Computed values

Crystal; Space group; Case; Theory; Remark; Result; experiment
copper germanium telluride (Cu2GeTe3); #43; -; GAM; doubtful: it includes the strain energy of another functional's geometry; E_f 0.0 eV per atom; Cu2GeTe3 (phase not stated): formation enthalpy = -92 kJ/mol (298 K, EMF)
NbMn8Co3; P3m1; -; DFT (r2SCAN); doubtful; E_f 0.3 eV per atom; -
ZnHg2Cd2Se5; #119; +1% uniaxial deformation along [001]; N12; -; "ΔE vs. the undeformed cell 0.180 meV/atom; axial stress under uniaxial loading (tensile positive) 0.293 GPa"; -
Ga3Co2RuSc3; #189; -; SevenNet-l3i5 (machine-learned potential); without LO-TO splitting; top zone-centre optical mode 281 1/cm; -
8H-zinc monosulfide; -; +2.4% biaxial strain parallel to (11-20); hybrid DFT (HSE06); -; computed band gap Eg 3.0 eV; unstrained ZnS (8H, P63mc): band gap = 3.83 eV
Cd5Hg2S7; R3m; -; hybrid DFT (HSE06); -; "volumetric mass density 5.482 g/cm³; mean NN distance 2.554 Å; lattice parameter a 4.174 Å; length of lattice vector c 71.53 Å; average of the 4 shortest interatomic distances from the S site 2.556 Å"; -
Ni6RhFe; #69; -; MACE-MPA-0 (machine-learned potential); -; wavenumber of the lowest-lying optical phonon at the Brillouin zone centre (negative if imaginary) 117.6 1/cm; -
Ta3Re4Si; Pmmm; -; PET-OMat-S (machine-learned potential); -; wavenumber of the lowest-lying optical phonon at the Brillouin zone centre (negative if imaginary) 83.61 1/cm; -
WAs; #62; +3% biaxial strain parallel to (001); OFR2; -; DOS near EF (about ±0.2 eV) 0.446 states/eV per atom; -
WMo2Te6; C2/m; -; rVV10; -; E_f 0.0 eV per atom; -
BiAgS; #1; -; PET-OMat-S (machine-learned potential); -; wavenumber of the lowest-lying optical phonon at the Brillouin zone centre (negative if imaginary) 23.40 1/cm; -
MnLi2Cl4; #121; -; WC; -; computed band gap Eg 2.7 eV; -
IrAlO4; I41md; +2% uniaxial strain along [110]; DFT (LDA); -; DOS near EF (about ±0.4 eV) 0.343 states/eV per atom; -
VWS4; #8; at the lattice parameters of WMoS4; TASK; -; DOS near EF (about ±0.2 eV) 0.401 states/eV per atom; -
CoLiCs2C6N6; #225; -; WC; doubtful; average electron effective mass 6.61 mₑ; -
Na4SrAs2; R-3m; -; DFT (r2SCAN); -; average electron effective mass 0.12 mₑ; -
Pb3S2Te; #164; P3m1 atomic arrangement with 17% mixed pairs; MACE-MPA-0 (machine-learned potential); -; ΔE relative to the P-3m1 ordered structure (33% unlike pairs) 2.744 meV/atom; -
Al2CuNi3; #156; -; HISS; -; computed band gap Eg 0.0 eV; -
carbon dioxide (CO2); #136; pressure: 1.5 GPa; DFT (LDA); without LO-TO splitting; top zone-centre optical mode 2391 1/cm; CO2 (alpha-CO2 (cubic), Pa-3): highest zone-centre phonon = 2344 cm⁻¹ (film, 65 K, infrared transmission spectroscopy)
IrTi; #221; pressure: 4 GPa; v2-sregTM; doubtful; mean Fermi speed 2.900 10⁵ m/s; -
CoPd2PtSe6; R-3; -; DFT (PBEsol); -; DOS near EF (about ±0.2 eV) 0.514 states/eV per atom; -
Pb7S3SeTe3; R3m; -; SevenNet-0 (machine-learned potential); -; E_f -0.5 eV per atom; -
CdCa3O4; #47; -; MVS; -; computed band gap Eg 3.2 eV; -
B2 cobalt monosilicide; -; -; r²SCAN-L; -; cell volume per atom 11 Å^3/atom; -
MgPd3; P63/mmc; -; DFT (r2SCAN); -; bulk modulus 141 GPa; -
GaAuAg2F6; #12; -; PET-MAD-S 1.6 (machine-learned potential); without LO-TO splitting; top zone-centre optical mode 548 1/cm; -
CH3Cl; #14; -; rVV10; -; average electron effective mass 2.07 mₑ; -
GaNi9Sc2; #123; +1.2% biaxial strain parallel to (001); DFT (LDA); -; net magnetization 0.0 μ_B/atom; -
C4H8I4Sn; #114; +1% biaxial strain parallel to (110); HSE06+D3; -; computed band gap Eg 4.2 eV; -
BaRu2Ge2; Fddd; +3% biaxial strain in the (010) plane, other dimensions held; DFT (r2SCAN); -; "DOS near EF (about ±0.2 eV) 0.275 states/eV per atom; ΔE vs. the undeformed cell 26.23 meV/atom; mean in-plane stress σ∥ (positive = tensile) 6.182 GPa"; -
Sr2Ca2AsBiO; #107; +3% biaxial strain parallel to (110); DFT (PBEsol); doubtful; k (589 nm) 0.899; -
Nb3Si5C8; #156; -; DFT (r2SCAN); -; E_f 0.0 eV per atom; -